First-principles data

At the HSE03 level, hexagonal BaPt intermetallic (No. 194) (remark: without LO-TO splitting) shows a highest Γ-point phonon frequency of 138 1/cm.

At the HSE level, orthorhombic Pb2SeTe (No. 25) (under uniaxial strain of +1.6% in the [010] direction) (remark: without LO-TO splitting) shows a highest Γ-point phonon frequency of 94 1/cm.

At the GGA-PBEsol level, orthorhombic V6Mo3MnCr2 intermetallic (No. 65) (remark: without LO-TO splitting) shows a highest Γ-point phonon frequency of 338 1/cm.

According to r²SCAN, RuB2 (Pmmn) (+2.25% shear strain between [001] and [100]) (remark: without LO-TO splitting) has a highest Γ-point phonon frequency of 832 1/cm.

At the optPBE-vdW level, A15 vanadium-gallium (+3% equibiaxial strain in (001)) (remark: without LO-TO splitting) shows a highest Γ-point phonon frequency of 256 1/cm.

According to r²SCAN, HfSn3S7Se (R3m) (remark: without LO-TO splitting) has a highest Γ-point phonon frequency of 334 1/cm.

According to HSE, La4IrZn3 (P4/mmm) (remark: without LO-TO splitting) has a highest Γ-point phonon frequency of 153 1/cm.

At the HSE level, SiRu2O6 (P-31m) (remark: doubtful; without LO-TO splitting) shows a highest Γ-point phonon frequency of 827 1/cm.

According to r²SCAN, tetragonal zirconium titanium platinum silicide (ZrTiPt2Si2) (No. 115) (remark: without LO-TO splitting) has a highest Γ-point phonon frequency of 355 1/cm.

According to GGA-PBEsol, monoclinic barium tungsten selenide (BaW2Se6) (No. 12) (remark: without LO-TO splitting) has a highest Γ-point phonon frequency of 280 1/cm.

According to GGA-PBEsol, cubic RhPdCuAl intermetallic (No. 216) (remark: without LO-TO splitting) has a highest Γ-point phonon frequency of 290 1/cm.

At the MACE-MPA-0 (machine-learned potential) level, Ba2Pb2P2O (I4/mmm) (remark: without LO-TO splitting) shows a highest Γ-point phonon frequency of 194 1/cm.

At the GGA-PBEsol level, orthorhombic GeSn3O8 (No. 47) (remark: without LO-TO splitting) shows a highest Γ-point phonon frequency of 792 1/cm.

At the PET-MAD-S 1.6+D3(BJ) (machine-learned potential) level, rhombohedral barium platinum selenide (Ba2PtSe) (No. 166) (remark: without LO-TO splitting) shows a highest Γ-point phonon frequency of 131 1/cm.

At the GGA-PBEsol level, chalcopyrite silver indium disulfide (No. 122) (+2% strain along the [100] axis, no transverse cell relaxation) (remark: without LO-TO splitting) shows a highest Γ-point phonon frequency of 305 1/cm.

At the r²SCAN level, scheelite-type hafnium germanate (under uniaxial strain of +2.4% in the [100] direction) (remark: without LO-TO splitting) shows a highest Γ-point phonon frequency of 789 1/cm.

At the HSE level, HfZrMoCu (P4mm) (remark: without LO-TO splitting) shows a highest Γ-point phonon frequency of 222 1/cm.

According to GGA-PBEsol, rhombohedral gold aluminum sulfide (AuAlS2) (No. 166) (remark: without LO-TO splitting) has a highest Γ-point phonon frequency of 473 1/cm.

At the PET-OMAD-S (machine-learned potential) level, Sn6O (P-31m) (remark: without LO-TO splitting) shows a highest Γ-point phonon frequency of 137 1/cm.

At the PET-OMat-S (machine-learned potential) level, cubic WRh3 intermetallic (No. 221) (remark: without LO-TO splitting) shows a highest Γ-point phonon frequency of 211 1/cm.

According to HSE, cubic WCo2 intermetallic (No. 227) (remark: without LO-TO splitting) has a highest Γ-point phonon frequency of 429 1/cm.

At the PET-OMAD-S (machine-learned potential) level, HfHgSe2 (R-3m) (remark: without LO-TO splitting) shows a highest Γ-point phonon frequency of 222 1/cm.

According to r²SCAN+D3(BJ), calomel (mercury monochloride) (remark: without LO-TO splitting) has a highest Γ-point phonon frequency of 266 1/cm. When it is measured, the highest zone-centre phonon is 279 cm⁻¹ (Raman and infrared spectroscopy).

According to GGA-PBEsol, monoclinic scandium indium nitride (Sc3In2N5) (No. 12) (remark: without LO-TO splitting) has a highest Γ-point phonon frequency of 578 1/cm.

At the r²SCAN level, B2 PdAl (No. 221) (sheared by +3.38% between the [110] and [001] axes) (remark: without LO-TO splitting) shows a highest Γ-point phonon frequency of 260 1/cm.

According to HSE06+D3(BJ), SnPtS2Se2 (C2/m) (+0.8% uniaxial strain along [001]) (remark: without LO-TO splitting) has a highest Γ-point phonon frequency of 339 1/cm.

At the GGA-PBEsol level, half-Heusler LiAlSn (No. 216) (remark: without LO-TO splitting) shows a highest Γ-point phonon frequency of 282 1/cm.

At the r²SCAN+rVV10 level, trigonal stannous selenide (No. 156) (remark: without LO-TO splitting) shows a highest Γ-point phonon frequency of 203 1/cm.

At the r²SCAN+rVV10 level, SnI2 (P3m1) (on the lattice of PbI2) (remark: without LO-TO splitting) shows a highest Γ-point phonon frequency of 144 1/cm.

According to GGA-PBEsol, hexagonal niobium zinc carbide (Nb2ZnC) (No. 194) (remark: without LO-TO splitting) has a highest Γ-point phonon frequency of 670 1/cm.

At the HSE level, tetragonal Au2PdZn intermetallic (No. 123) (remark: without LO-TO splitting) shows a highest Γ-point phonon frequency of 175 1/cm.

At the PET-OMat-S (machine-learned potential) level, wurtzite aluminium nitride (+1% strain along the [0001] axis, no transverse cell relaxation) (remark: without LO-TO splitting) shows a highest Γ-point phonon frequency of 697 1/cm. As measured, AlN (F-43m) has a highest zone-centre phonon of 646 cm⁻¹ (film, infrared spectroscopic ellipsometry).